Pt3Ni3Sn2 [P-4m2] by DFT-PBEsol -> volume 14.4 Å³/atom
MoIr2Si6 [P-3m1], under 5 GPa by MACE-MPA-0 (machine-learned potential) -> volume 15.1 Å³/atom
CuGaSSe [P-3m1] by PBE+D3(BJ) -> volume 20.5 Å³/atom
protactinium(IV) chloride (PaCl4) [I41/amd] by MACE-MPA-0 (machine-learned potential) -> volume 27.7 Å³/atom [expt.: volume = 26.25 Å³/atom (diffraction)]
CaAu2Se4 [I41/a] by DFT (LDA) -> volume 22.6 Å³/atom
Cr2OTeBr2 [Pmm2] by rev-vdW-DF2 -> volume 24.0 Å³/atom
In6WO12 [R-3] by SCAN -> volume 12.3 Å³/atom [expt.: volume = 12.19 Å³/atom (diffraction)]
CdZn3S4 [P3m1] by DFT-PBEsol -> volume 20.5 Å³/atom
CdZnTe2 [P3m1] by DFT-PBEsol -> volume 30.7 Å³/atom
K2CuSbI6 [Fm-3m] by DFT-r2SCAN -> volume 39.8 Å³/atom
CoNi5Al6 [P2/m] by EAM (force field) -> volume 11.4 Å³/atom
indium metal (In) [Im-3m], initial structure: I4/mmm by DFT-r2SCAN -> volume 26.3 Å³/atom [expt.: In (I4/mmm): volume = 26.02 Å³/atom (diffraction)]
In3Ga2P4As [R3m], +1.5% uniaxial strain along [0001] by SevenNet-0 (machine-learned potential) -> volume 24.9 Å³/atom
Ga4O4TeSe [Cmmm] by DFT-PBEsol -> volume 14.0 Å³/atom
zirconium diarsenide (ZrAs2) [Pnma], under biaxial strain of +4.5% in the (100) plane by PET-OMAD-S (machine-learned potential) -> volume 19.8 Å³/atom [expt.: unstrained ZrAs2 (Pnma): volume = 18.87 Å³/atom (diffraction)]
SrSnSe2 [Fd-3m] by PET-MAD-S 1.6 (machine-learned potential) -> volume 29.4 Å³/atom
In4Te2SeS [P3m1] by PBE+D3(BJ) -> volume 31.1 Å³/atom
rock-salt lanthanum monoselenide [Fm-3m] by MACE-MPA-0 (machine-learned potential) -> volume 28.4 Å³/atom [expt.: volume = 27.82 Å³/atom (diffraction)]
GaAl2P3 [Imm2] by PET-MAD-S 1.6 (machine-learned potential) -> volume 20.4 Å³/atom
clausthalite (lead(II) selenide), under biaxial strain of +1.6% in the (110) plane by PET-OMat-S (machine-learned potential) -> volume 30.6 Å³/atom [expt.: unstrained PbSe (Fm-3m): volume = 28.45 Å³/atom (120 K, diffraction)]
beta-NaFeO2-type zinc germanium dinitride by DFT-PBEsol -> volume 11.3 Å³/atom [expt.: volume = 11.40 Å³/atom (diffraction)]
Pb2SSe [C2/m] by SevenNet-l3i5 (machine-learned potential) -> volume 28.6 Å³/atom
WMoSiN [Pmm2], +3% uniaxial deformation along [010] by PET-MAD-S 1.6 (machine-learned potential) -> volume 12.9 Å³/atom
lead zirconate titanate 50/50 (Pb2ZrTiO6) [R3m] by MACE-MPA-0+D3(BJ) (machine-learned potential) -> volume 13.7 Å³/atom